First-principles data

| Formula | Symmetry | experimental value | Method | Remark | Mean atomic volume [Å³/atom] |
|---|---|---|---|---|---|
| LaYAl₄ | I-4m2, No. 119 | - | PET-OMAD-S (machine-learned potential) | - | 21 |
| Pb₃SiGe₂C₆ | P31m, No. 157 | - | PET-MAD-S 1.6+D3(BJ) (machine-learned potential) | - | 15 |
| CSi₃ | R3m, No. 160 | - | GGA-PBEsol | - | 14 |
| V3RuCo2Si3 | Imm2 | - | GGA-PBEsol | - | 14 |
| AlB2-type HfB₂ | - | volume 9.90 Å³/atom (diffraction) | r2SCAN meta-GGA | - | 10 |
| ordered W₀.₂₅Mo₀.₇₅ | Cmmm, No. 65 | - | GGA-PBEsol | - | 15 |
| HfSnO₄ | C2/m, No. 12 | - | r2SCAN meta-GGA | - | 14 |
| TaSi2 | I4/mmm | TaSi2 (P6422): volume 14.47 Å³/atom (diffraction) | GGA-PBE | - | 15 |
| CsRbSiBrI₅ | Imm2, No. 44 | - | GGA-PBEsol | - | 39 |
| ordered RuGe₀.₂₅Sn₀.₇₅ | R3, No. 146 | - | GGA-PBE | - | 17 |
| ordered GaSb₀.₂₅As₀.₇₅ | P-43m, No. 215 | - | DFT-LDA | - | 24 |
| MgHfTiO₅ | C2/m, No. 12 | - | GGA-PBEsol | - | 12 |
| RuNiSnSi | Pmn21 | - | r2SCAN meta-GGA | - | 16 |
| AlGaO₃ | R3c, No. 161 | - | PET-OMAD-S (machine-learned potential) | - | 9 |
| corundum-type Lu₂S₃ | - | - | MACE-MPA-0+D3(BJ) (machine-learned potential) | - | 23 |
| AgCu2Al3 | C2 | - | EAM (force field) | - | 15 |
| CrPt₃Se₈ | P2/m, No. 10 | - | rev-vdW-DF2 | - | 21 |
| SnAu₂Ag₄In₅ | Cm, No. 8 | - | PET-MAD-S 1.6 (machine-learned potential) | doubtful: it relaxed to a cell whose proportions differ from the given one's by over 8% | 22 |
| ordered AlAs₀.₅P₀.₅ | Pmc2₁, No. 26 | - | GGA-PBEsol | - | 22 |
| α-SnO | - | volume 17.46 Å³/atom (diffraction) | rev-vdW-DF2 | - | 18 |
| Tl2TiF6 | P-3m1 | - | PET-MAD-S 1.6 (machine-learned potential) | - | 16 |
| TlBS3 | P21/c | volume 21.44 Å³/atom (diffraction) | r2SCAN meta-GGA | - | 22 |
| ordered PdTe₀.₂₅Se₁.₇₅ | R3, No. 146 | - | r2SCAN meta-GGA | - | 21 |
| Li₂GeO₃ | Cmc2₁, No. 36 | volume 10.66 Å³/atom (diffraction) | GGA-PBEsol | - | 11 |
| A15 Nb₃Au | - | volume 17.56 Å³/atom (diffraction) | GGA-PBE | - | 18 |
| PdSe | P63/mmc | PdSe (P42/mbc): volume 19.50 Å³/atom (153 K, diffraction) | PET-OMAD-S (machine-learned potential) | - | 18 |
| Mg6SbAs3 | Cm | - | PET-MAD-S 1.6 (machine-learned potential) | - | 23 |
| ScInAlN3 | P3m1 | - | GGA-PBEsol | - | 11 |
| LuTaS₂Se₂ | Pm, No. 6 | - | r2SCAN+rVV10 | - | 24 |
| HfZrSn₂S₄Se₄ | C2/m, No. 12 | - | r2SCAN+rVV10 | - | 25 |
| NaW7 | P-4m2 | - | GGA-PBE | - | 17 |
| Zr2GaBi | Amm2 | - | PET-OMAD-S (machine-learned potential) | - | 22 |